First-principles data

We ran AM05 on Sc2PAlO6 in R3 (remark: doubtful) and found that its hole effective mass m_h* harmonically averaged over directions is 1.956 mₑ.
When RhNiAgTi3 in Amm2 (using the RhNiAgAl3 cell parameters) is calculated with BEEF-vdW, the density of states N(E) averaged over approximately E_F ± 0.2 eV is 1.349 states/eV per atom.
We ran rigid-ion Morse (force field) on Mg14Si5O24 in Pbam ((001) biaxial strain, ε = -1%) and found that its cell volume per atom is 10 Å^3/atom. Measurements on unstrained Mg14Si5O24 (Pbam) find a volume of 9.72 Å³/atom (diffraction).
When LuScO3 in R3m is calculated with DFT (PBEsol) (remark: without LO-TO splitting), the top zone-centre optical mode is 618 cm-1.
When OsCl4 in Cmmm ((001) biaxial strain, ε = +2%) is calculated with r2SCAN+D3(BJ), the highest spin moment of any atom is 1.423 μB, the E(ε) − E(0) is 1.061 meV/atom and the average in-plane stress (σ_xx + σ_yy)/2 (tensile > 0) is 0.572 GPa.
When Mg2In3MnS8 in R-3m (P = 0.5 GPa) is calculated with DFT (r2SCAN), the calculated electronic band gap is 0.0 eV.
We ran DFT (r2SCAN) on tetragonal Mo2B in I4/mcm and found that its cell volume per atom is 12 Å^3/atom. Experimentally, it has a volume of 12.15 Å³/atom (diffraction).
When Mn3CoRuGe3 in P6322 is calculated with MACE-MPA-0 (machine-learned potential), the arithmetic mean of the Voigt and Reuss shear moduli is 65.47 GPa, the Young's modulus E in the Hill approximation is 169.9 GPa, the C11 is 249.0 GPa, the C12 is 105.4 GPa, the C13 is 71.75 GPa and the C33 is 266.3 GPa.
When ordered AuCd0.5Zn0.5 in P4/mmm (input structure: Cmmm, No. 65) is calculated with DFT (r2SCAN), the cell volume per atom is 17 Å^3/atom.
We ran SG4 on Li7Nb12O24 in P-1 and found that its density of states N(E) averaged over approximately E_F ± 0.4 eV is 0.419 states/eV per atom.
We ran rev-vdW-DF2 on MoSn3S2Se6 in P3m1 and found that its formation energy from the elements is -0.3 eV per atom.
When rock salt NiO is calculated with HSEsol (remark: not the ground state), the magnetization M is 1.0 Bohr magnetons per atom.
When KNbO3 in P4mm (applied [110]–[001] shear of +1.8%) is calculated with TPSS (remark: doubtful: the cells may differ in a second way, such as a distortion that only some of them made, so their differences needn't come from the stated change), the conduction-band effective mass is 0.52 mₑ.
When C14H24Pb2 in C2/m is calculated with rVV10, the calculated electronic band gap is 3.8 eV.
When CeReIn5 in P4/mmm is calculated with MACE-MPA-0 (machine-learned potential), the formation energy from the elements is -0.1 eV per atom.
We ran rVV10 on Sr3In2O4Te2 in R-3m and found that its softest optical mode frequency at q = 0 (negative if unstable) is 13.12 cm-1.
We ran DFT (PBEsol) on PbSnZn2Se4 in R3m and found that its density of states N(E) averaged over approximately E_F ± 0.2 eV is 0.104 states/eV per atom.
When Zr2Ta3Cr in R-3m (+1.2% [1-100] uniaxial strain) is calculated with DFT (PBEsol), the cell volume per atom is 18 Å^3/atom.
We ran DFT (PBEsol) on YNiSb in F-43m (+1.6% biaxial strain in the (001) plane) and found that its E(ε) − E(0) is 6.718 meV/atom.
When Mg4Co in Ibam is calculated with DFT (PBEsol), the a is 5.982 angstrom, the b-axis length is 12.64 angstrom, the lattice parameter c is 5.103 angstrom, the calculated density is 2.688 g cm⁻³ and the mean nearest-neighbour distance is 2.617 angstrom.
We ran HSEsol on ordered Mg0.5Zn0.5Pd in Fm-3m and found that its calculated electronic band gap is 0.0 eV.
We ran r2SCAN+rVV10 on Nb3VTe8 in P-6m2 and found that its density of states N(E) averaged over approximately E_F ± 0.4 eV is 0.460 states/eV per atom, its spin polarisation in the vicinity of the Fermi level is -6.82 % and its highest spin moment of any atom is 1.487 μB.
When Hf3VNi4 in P4/mmm is calculated with DFT (r2SCAN), the calculated electronic band gap is 0.0 eV.
We ran PBEsol+SOC on SmCo3B2 in P6/mmm (-1.2% [0001] uniaxial strain) and found that its magnetization M is 0.8 Bohr magnetons per atom. In experiments on unstrained SmCo3B2 (P6/mmm), the saturation moment per atom is 0.0297 μB.
When SnBrI in Pnma (+1.5% biaxial strain in the (001) plane, other dimensions held) is calculated with r2SCAN+rVV10, the conduction-band effective mass is 0.45 mₑ.
We ran DFT (r2SCAN) on GaAl3BP5 in R3m ((10-10) biaxial strain, ε = +1%) and found that its conduction-band effective mass is 0.21 mₑ.
We ran DFT (PBEsol) on Li3TaS3Te in R3m and found that its C13 is 8.56 GPa, its C33 is 14.25 GPa, its C44 is 9.84 GPa, its Voigt-Reuss-Hill Poisson ratio ν_VRH is 0.271, its longitudinal acoustic velocity (polycrystalline average) is 2.482 km/s and its isotropic aggregate V_S is 1.390 km/s.
We ran DFT (LDA) on Ba2Tl2O5 in Ima2 (remark: doubtful: it includes the strain energy of another functional's geometry) and found that its formation energy from the elements is -1.9 eV per atom.
When Ca2LaYIn4Si4 in C2/m is calculated with DFT (PBEsol), the compression modulus is 56 GPa.
We ran hybrid DFT (HSE06) on AuTaF6 in P42/mcm (remark: doubtful: the cell is unstable against strain in DFT) and found that its C11 is 39.93 GPa, its C12 is 26.01 GPa, its C13 is 22.40 GPa, its C33 is 38.22 GPa and its C44 is -2.79 GPa.
We ran PBEsol+SOC on PdAgF4 in C2/m and found that its calculated electronic band gap is 0.0 eV.
When Ag2CaGeS2Se2 in Fmm2 is calculated with DFT (PBEsol), the cell volume per atom is 24 Å^3/atom.